| Crystal | Space group | Case | Functional | Remark | Result | experimental value |
|---|---|---|---|---|---|---|
| HfZr3C2As2 | P3m1 | - | MACE-MPA-0 (machine-learned potential) | - | formation energy from the elements -1.0 eV atom⁻¹ | - |
| NiPd2Zn | No. 225 | on the lattice of NiAu2Zn | HSE06 | - | theoretical E_g 0.0 eV | - |
| BeBi2Cs4 | No. 166 | - | PBEsol | without LO-TO splitting | highest phonon wavenumber at q = 0 (without LO–TO splitting) 650 cm^-1 | - |
| calcium stannate | No. 63 | -1% uniaxial strain along [100] | rigid-ion Morse (force field) | - | energy difference ΔE with respect to the unstrained lattice 1.196 meV per atom; longitudinal stress in uniaxial tension (+) or compression (−) -3.159 GPa | - |
| YVO4 | I41/amd | at 3 GPa | r²SCAN | - | volume strain ε_V -2.027 % | - |
| BaMgBiF | P4/nmm | +2% biaxial strain in the (001) plane, other dimensions held | HSE06 | - | theoretical E_g (direct) 1.516 eV | unstrained BaMgBiF (LaOAgS-type (1111) tetragonal, P4/nmm): band gap = 0.9 eV (powder, diffuse reflectance) |
| AgNa2NbO4 | No. 121 | - | r²SCAN | - | theoretical E_g (direct) 2.595 eV | - |
| Ru2ZnZr | No. 123 | - | HSE06 | - | frequency of the lowest Γ-point optical mode (negative values denote imaginary frequencies) 91.97 cm^-1 | - |
| lanthanum cuprate | No. 64 | - | r²SCAN | - | density of states N(E) averaged over approximately E_F ± 0.4 eV 0.141 states/eV per atom | - |
| AgInZn | No. 129 | on the lattice of AuAgIn | PBEsol | - | c-axis resistivity scaling figure of merit (ρ_0λ) 16.41 10⁻¹⁶ Ω m² | - |
| thorium nitride bromide | No. 129 | -1.5% biaxial strain in the (001) plane, other dimensions held | r2SCAN+D3(BJ) | - | energy difference ΔE with respect to the unstrained lattice 7.384 meV per atom; average in-plane normal stress (+ tensile, − compressive) -3.832 GPa | - |
| GaIr2Sc | No. 225 | - | PET-OMat-S (machine-learned potential) | - | frequency of the lowest Γ-point optical mode (negative values denote imaginary frequencies) 142.4 cm^-1 | - |
| CuPS3 | P42/mnm | at 8 GPa | PBEsol | doubtful | mean electronic dielectric constant ε_∞ 10.05; directionally averaged long-wavelength refractive index 3.170 | - |
| AgF6NaPt | No. 149 | - | PBEsol | doubtful | hole effective mass m_h* harmonically averaged over directions 7.579 m₀ | - |
| Pb4S3Se2Sr | No. 71 | - | vdW-DF2 | - | mean atomic volume 31 Å^3/atom | - |
| Nb4CuGa | I422 | - | r2SCAN-L | - | formation energy from the elements -0.1 eV atom⁻¹ | - |